PBEsol run on IrAlO4 (I41md) finished: cell volume per atom = 9.7 Å³/atom
PBEsol run on U2Ni2In (P4/mbm), +2.4% biaxial strain in the (001) plane finished: cell volume per atom = 18.3 Å³/atom
PBEsol+U run on ErTl3 (Pm-3m) finished: cell volume per atom = 26.4 Å³/atom; vs experiment: volume = 25.32 Å³/atom (diffraction)
rVV10 run on C4H5N3O2 (P1), at 6 gigapascals finished: cell volume per atom = 7.7 Å³/atom; vs experiment: C4H5N3O2 (P1) at ambient pressure: volume = 9.69 Å³/atom (105 K, diffraction)
PBEsol run on Ta2MoPd9 (P4/mmm) finished: cell volume per atom = 15.0 Å³/atom
PET-OMat-S (machine-learned potential) run on Li3CrH6 (C2/m) finished: cell volume per atom = 8.3 Å³/atom
HSE06 run on barium metastannate (BaSnO3) (R-3), at 10 gigapascals finished: cell volume per atom = 14.8 Å³/atom; vs experiment: BaSnO3 (Pm-3m) at ambient pressure: volume = 13.87 Å³/atom (diffraction)
r2SCAN run on fcc elemental rhodium, -2% (110) biaxial strain finished: cell volume per atom = 13.4 Å³/atom; vs experiment: unstrained Rh (Fm-3m): volume = 13.75 Å³/atom (diffraction)
vdW-DF run on InBrF (C2/m) finished: cell volume per atom = 27.9 Å³/atom
MACE-MPA-0 (machine-learned potential) run on Sc3Zr2Co2 (C2/m), at 12 gigapascals finished: cell volume per atom = 17.3 Å³/atom
r2SCAN run on Nb2Co3Zn2 (R-3m), spin polarisation off finished: cell volume per atom = 13.9 Å³/atom
PBEsol run on Hf4BP3 (Pm-3m), at 6 gigapascals finished: cell volume per atom = 16.0 Å³/atom